DFT results

KAgF6(11-20) slab (R-3m), 7.7 Å thick film | mBEEF | EA 8.2 eV
CoPt (P4/nmm) | HSE06 (remark: doubtful: it includes the strain energy of another functional's geometry) | enthalpy of formation -0.2 eV atom⁻¹ [measured: CoPt (P4/mmm): formation enthalpy -25 kJ/mol, or -0.13 eV/atom (thermochemical compilation)]
AuSb2S2 (P21/m) | r2SCAN+SOC (remark: doubtful: it includes the strain energy of another functional's geometry) | enthalpy of formation -0.2 eV atom⁻¹
Ca2IrInN (P4/mmm), iridium-site manganese, 1 of 6 replaced | MACE-MPA-0 (machine-learned potential) | substitution energy E_sub -0.1 eV
Hg2SeTe (Pmn21), (110) surface, 12.0 Å film | LAK | EA 4.1 eV
Cu2CdGeSe2Te2 (Fmm2) | HISS | average DOS within approximately ±0.4 eV of the Fermi level 0.002 states/eV per atom
Co8NiPt2 (Cm) | r2SCAN | volume per atom 12 Å3/atom
Tl4NiPtBr8 (I4/mmm) | HSE06 | conduction-band effective mass 0.81 m_e
RhNiSi2 (P4mm), nickel-site cobalt, 1 of 8 replaced | PBEsol | average DOS within approximately ±0.4 eV of the Fermi level 0.446 states/eV per atom
ScIn2GaN4(010) slab (Cm), 8.0 Å thick film | r2SCAN | ⟨d_NN⟩ 2.089 Å | slab thickness between the outermost nuclei 6.569 Å | minimum interatomic distance 1.929 Å
NiPO4 (I41md) | TM (remark: doubtful: it includes the strain energy of another functional's geometry) | enthalpy of formation -1.5 eV atom⁻¹
MgCd6Se6Te (R3m), neutral magnesium-on-cadmium antisite defect (site 5 of 6), 42 atoms per supercell | SCAN | theoretical maximum bandgap in the neighbourhood of the Fermi energy 0.932 eV | theoretical energy gap between occupied and unoccupied states 0.932 eV
Cs3CrF6 (Fm-3m) | HSE06 | theoretical energy gap 6.0 eV
IrPtGe4(110) slab (I41/amd), 8.4 Å thick film | r2SCAN | theoretical energy gap 0.0 eV
In2SnGeTe4 (P2/m), tellurium-site bismuth (next to 2 Ge, 3 In and 1 Sn), Bi doping level: 6.25% | HSE06 | average DOS within approximately ±0.4 eV of the Fermi level 0.350 states/eV per atom
CsKCdPbO4 (P2/m) | PBEsol | conduction-band effective mass 0.34 m_e